Calculated properties

## NaV3O7 (Pnma)
DFT-HSE06 results
calculated energy gap: 2.38 eV

## Sr16Ge15SiO48 (Fm-3m)
r²SCANh results
calculated energy gap: 2.09 eV

## CuLaOSe (P4/nmm, tetragonal)
DFT-HSE06 results
calculated energy gap: 2.69 eV
measured: band gap = 2.82 eV

## Sr2NiCu (P63/mmc)
r²SCAN+rVV10 results
calculated energy gap: 0.00 eV